Crystal	Space group	Method	ΔEf [eV atom⁻¹]	expt.
Y3Si2N	P4/mbm	DFT (r2SCAN)	-1.10	-
Sc2Nb2C3	R-3m	DFT (r2SCAN)	-0.71	-
CuAl3PN5	P21	DFT (r2SCAN)	-1.12	-
SrTh3CN3	R3m	hybrid DFT (HSE06)	-1.19	-
Mg2Ta2Mo3Si2N10	C2/m	DFT (r2SCAN)	-1.04	-
Ga3AlN4	Cmc2_1	r2SCAN+rVV10	-0.95	-
LiMoN2	R3m	DFT (r2SCAN)	-0.62	LiMoN2 (R3): formation enthalpy = -390 kJ/mol (high-temperature calorimetry)
Ti7MoN8	P6_3/mmc	DFT (r2SCAN)	-1.72	-
Cu2NS4	C2/m	r2SCAN+rVV10	-0.12	-
Cs2Ta2Te3S3	C2	r2SCAN+rVV10	-1.08	-
Na13Nb4O17	P-1	DFT (r2SCAN)	-2.35	-
PbMg2O4	Pnma	DFT (r2SCAN)	-2.00	-
Ag6SiO4(SO4)	I4_1/amd	DFT (r2SCAN)	-1.08	-
CsCuZrSe3	Cmcm	r2SCAN+rVV10	-1.35	-
Ca4PBr5	P2_1/m	r2SCAN+rVV10	-2.09	-
Nb4O9(O2)	P1	DFT (r2SCAN)	-2.58	-
BeCdSi2As4	I-4	r2SCAN+rVV10	-0.20	-
Fr2O	P-3m1	r2SCAN+rVV10	-1.15	-
CaBe2Ge2-type SmNi2As2	-	DFT (r2SCAN)	-0.89	-
HfTaPd6	P6_3/mmc	DFT (r2SCAN)	-0.65	-
SnOF2	C2/c	r2SCAN+rVV10	-2.35	-
Sr7LaMn8Se8O48	P1	r2SCAN+U	-1.85	-
BaRuO3	Pmn21	DFT (r2SCAN)	-2.03	-
CuMn15Se15At	Cm	hybrid DFT (HSE06)	-0.99	-
CsScO2	R-3m	r2SCAN+rVV10	-2.89	-
P2O3	P2_1	r2SCAN+rVV10	-1.77	P4O6 (P21/m): formation enthalpy = -1640.1 kJ/mol (298 K)
Cs9AsTe3	P2/m	r2SCAN+rVV10	-0.99	-
MoOsB4	Pmma	DFT (r2SCAN)	-0.38	-
Ti15SiO32	P1	r2SCAN+U	-3.27	-
U2Tc3Si5	P4/mnc	DFT (r2SCAN)	-0.60	-
CrTiO3	P-1	r2SCAN+U	-2.75	-
Ir19Al16Si26	C2	DFT (r2SCAN)	-0.64	-